ordered WSe₁.₅S₀.₅, arsenic incorporated on the sulfur sublattice in a sheet, 25% As doping; r²SCAN (remark: doubtful); work function: 5.28 eV
ordered CdS₀.₅Se₀.₅ (R3̄m), (112̄0) facet, slab thickness = 6.0 Å; GGA-PBE; work function: 5.03 eV
TiSnSe₄ (P2/m), sheet, N = 2 layers; PBE+D3(BJ); work function: 5.68 eV
BaYAs (I4/mmm), (100) facet, slab thickness = 4.5 Å; GGA-PBE; work function: 2.52 eV
MoRu (Pm3̄m), (110) facet, slab thickness = 6.6 Å; GGA-PBE; work function: 4.63 eV
graphite (C) (P63/mmc), sheet, 4 layers; rSCAN (remark: doubtful); work function: 4.45 eV [experimental value: C (graphene, P63/mmc): work function 4.5 eV (monolayer, UPS)]
ZrPtSi2 (Pmn21), (100) surface, 8.2 Å film; BLYP; work function: 3.80 eV
CoPtCu (P3m1), (112̄0) facet, slab thickness = 5.3 Å; GGA-PBEsol; work function: 4.79 eV
LaPd₂Zn (P6₃/mmc), (101̄0) facet, slab thickness = 11.4 Å; GGA-PBEsol; work function: 3.41 eV
η-Hf₃N₂, (112̄0) facet, slab thickness = 11.2 Å; r²SCAN; work function: 3.14 eV
Al2AsBi (R3m), (11-20) surface, 6.3 Å film; PBE+D3; work function: 4.57 eV
TaMoSe₄, bismuth incorporated on the tantalum sublattice in a sheet, 25% Bi doping; RPBE; work function: 5.18 eV
AlSb, neutral aluminum on the antimony site in a sheet, 36 atoms per supercell; GGA-PBEsol; work function: 4.09 eV
rutile VO₂, (001) facet, slab thickness = 5.6 Å; GGA-PBEsol; work function: 4.81 eV [experimental value: VO2 (P21/c): work function 4.81 eV]
ordered Ba₀.₅Sr₀.₅, (010) film, thickness ≈ 13 Å, indexed as {110} in the underlying cubic cell, K substituted for the outermost Ba; GGA-PBEsol; work function: 2.37 eV
RuPt (P6̄m2), (112̄0) facet, slab thickness = 6.8 Å; vdW-DF-cx; work function: 5.19 eV